{"formula": "rutile MnF₂", "sg": "P4₂/mnm, tetragonal", "case": "structure optimized with r2SCAN+U", "xc": "CAM-B3LYP", "theoretical direct gap Eg^dir [eV]": 7.97, "observed": "band gap 9.0 eV (rutile)"}
{"formula": "USi₂", "sg": "I4₁/amd, tetragonal", "xc": "r2SCAN+D4", "length of lattice vector a [Å]": 3.931, "c-axis lattice parameter [Å]": 14.357, "observed": "a = 3.922, c = 14.154 Å"}